Simulation summary

Hf3ZrSe7Te (P3m1)
functional: r²SCAN
computed E_gap: 0.00 eV

Pb4SnSTe4 (R-3m)
functional: HSE
computed E_gap: 0.77 eV

ZrTiSe2H2Br2 (R3m), -2.25% biaxial strain in the (0001) plane
functional: GW (G0W0 from r2SCAN)
computed E_gap: 2.39 eV

BaAl2NbO6 (I-42m), at 6 GPa
functional: BLYP
computed E_gap: 0.00 eV

B5P2Bi2Sb (R3m)
functional: HISS+SOC
computed E_gap: 0.57 eV

BaB2HfO6 (R-3)
functional: LC-ωPBE
computed E_gap: 12.34 eV

BeSiAs2 (Amm2)
functional: MS1
computed E_gap: 0.33 eV

Fe5Si (P-3m1)
functional: r2SCAN+rVV10
computed E_gap: 0.00 eV

silicon tetrafluoride (SiF4) (I-43m)
functional: r2SCAN+D3(BJ)
computed E_gap: 8.89 eV

niobium disulfide (NbS2) (R-3m), +1.5% uniaxial strain along [1-100]
functional: rVV10
computed E_gap: 0.00 eV
lab value: unstrained NbS2 (P63/mmc): band gap 0 eV (a metal, no gap)

AgCo4Ni3 (P3m1), -0.75% biaxial strain in the (0001) plane
functional: HSE
computed E_gap: 0.00 eV

W3ZrS7Te (P3m1), at 2 GPa
functional: TM
computed E_gap: 0.00 eV

Sn4SO7 (R3), +1.5% shear strain between [0001] and [1-100]
functional: GGA-PBEsol
remark: doubtful: the gap is so narrow that the bands may be crossed or inverted
computed E_gap: 0.13 eV

Ta3Ag (Cmmm), at 8 GPa
functional: LDA
computed E_gap: 0.00 eV

C6HF2N3O6 (C2), at 1.5 GPa
functional: DD-RSH-CAM
computed E_gap: 6.08 eV

CuGaSnSe4 (I-4)
functional: HSE
computed E_gap: 1.58 eV
lab value: CuGaSnSe4 (tetragonal): band gap 1.42 eV